Simulation summary

Co2Pd2Ni3 in Cm was studied in MACE-MPA-0 (machine-learned potential), where its bulk modulus K equals 191 GPa.
Within r²SCAN, TiTa2Mo5 in I4/mmm (+0.8% uniaxial strain along [110]) is found to have an average volume per atom of 16 A^3/atom.
Ag2GeS3 in Cmc21 (-1.2% uniaxial strain along [010]) was studied in HSE, where its theoretical lowest direct bandgap equals 1.914 eV, its strain energy equals 0.528 meV per atom and its uniaxial stress (tension positive) equals -0.573 GPa. In experiments on unstrained Ag2GeS3 (Cmc21), the smallest direct gap is 2.13 eV (powder, UV-vis diffuse reflectance).
Within r2SCAN+D4, CSe2 in P42/mnm (at 0.5 GPa) is found to have a theoretical band gap of 2.3 eV.
Within r²SCAN, Cd2PbSe3 in P3m1 is found to have a formation energy per atom of -0.6 eV per atom.
Ca3Cr2O7 in I4/mmm was studied in GGA-PBEsol (remark: not the ground state), where its formation energy per atom equals -2.6 eV per atom.
Within LDA, ordered Mg0.5Cd0.5Se in R-3m is found to have a theoretical band gap of 0.4 eV.
Within GGA-PBEsol, Au4Ge3La in P4/mmm is found to have a formation energy per atom of -0.4 eV per atom.
Within PBEsol+DMFT, Pb2S8TiV in P-3m1 (in the TiVSn2S8 lattice) is found to have a maximum long-time d-shell magnetic moment in the paramagnetic phase of 1.021 μ_B, a max. instantaneous d moment of 1.968 μ_B and a quasiparticle mass enhancement 1/Z of 1.798.
Within GGA-PBEsol, CuGaHg2Te4 in I-4 is found to have a bulk modulus K of 48 GPa.
GeMoN4Na2 in I-4 was studied in HSE, where its cell parameter a equals 5.228 Å, its length of lattice vector c equals 8.284 Å, its theoretical density equals 3.969 g/cm3 and its average nearest-neighbor distance ⟨dNN⟩ equals 1.999 Å.
FeIr3 in I4/mmm was studied in LDA, where its total magnetic moment per atom equals 0.6 Bohr magnetons per atom.
TaPtCoZn in F-43m was studied in r²SCAN (remark: not the ground state), where its density of electronic states g(E) within roughly 0.2 eV on either side of the Fermi level equals 0.190 states/eV per atom, its ⟨vF⟩ equals 3.712 10⁵ m/s, its spin polarization around the Fermi energy equals 64.49 %, its polycrystalline shear modulus in the Voigt-Reuss-Hill approximation equals 71.79 GPa, its VRH Young's modulus equals 193.2 GPa and its elastic modulus C11 equals 247.4 GPa.
Within WC, Sc3InO6 in R3 is found to have an electron band mass of 0.58 m₀.
AuNi8PtV2 in P-4m2 was studied in r²SCAN, where its density of electronic states g(E) within roughly 0.4 eV on either side of the Fermi level equals 0.968 states/eV per atom.
Ge2NiPd in P21/m (uniaxial [001] strain of -1.2%) was studied in HSE, where its density of electronic states g(E) within roughly 0.2 eV on either side of the Fermi level equals 0.249 states/eV per atom, its strain energy equals 0.651 meV per atom and its uniaxial stress (tension positive) equals -1.075 GPa.
O2Si in P6322 (uniaxial [1-100] strain of -3%) was studied in HSE06+BSE, where its binding energy of the lowest zero-momentum exciton equals 1.340 eV and its n at 589 nm including e–h interaction equals 1.529. Experimentally, unstrained O2Si (quartz, P3121) has a refractive index of 1.552 (single crystal, at 515 nm). Experimentally, unstrained O2Si (α-quartz, P3121) has an exciton binding energy of 0.6 eV (single crystal, approximate, absorption edge minus first exciton peak).
Within PET-MAD-S 1.6+D3(BJ) (machine-learned potential), AsSe2 in C2/m (at 4 GPa) is found to have an average volume per atom of 22 A^3/atom.
Au3In2Ni2Pd2 in P-1 (ordered, space group P-1, 57% unlike pairs) was studied in HSEsol+SOC, where its density of electronic states g(E) within roughly 0.4 eV on either side of the Fermi level equals 0.312 states/eV per atom.
Sc3FeGa3Ge2 in P-62m was studied in r²SCAN, where its average volume per atom equals 17 A^3/atom.
Within r²SCAN, AgHg8 in I4/mmm is found to have a density of electronic states g(E) within roughly 0.2 eV on either side of the Fermi level of 0.296 states/eV per atom.
Within r²SCAN, BaGa4O8Pb in Pm is found to have a ⟨dNN⟩ (Ga site, 4-fold coordination) of 1.848 Å.
Ba2Au4InSi3 in P-4m2 was studied in HSE, where its lowest optical phonon frequency at Γ (imaginary shown as negative) equals 41.27 cm-1.
C10H8Cl2F2N2Pt in P-1 (at 0.5 GPa) was studied in DD-RSH-CAM, where its theoretical band gap equals 5.6 eV.